Calculated properties

formula  space group  expt.  method  atomic volume [Å³/atom]
tetragonal ZrAgSn2  P4/mmm  -  r2SCAN+rVV10  21.1
orthorhombic AgCu2PS4  Pmn21  -  PET-OMat-S (machine-learned potential)  18.8
rhombohedral Y4Ag2ZnAl  R-3m  -  DFT-r2SCAN  23.7
cubic perovskite BaZrO3  -  volume 14.73 Å³/atom (diffraction)  DFT-HSE06  14.7
HgZn4Se2S2Te  Pm  -  DFT-r2SCAN  23.5
orthorhombic CuSbS  Pnma  -  DFT-r2SCAN  22.5
monoclinic AgHg2InSeS3  Cm  -  DFT-r2SCAN  26.2
trigonal Sc3Zn2Ga  P-3m1  -  DFT-r2SCAN  18.5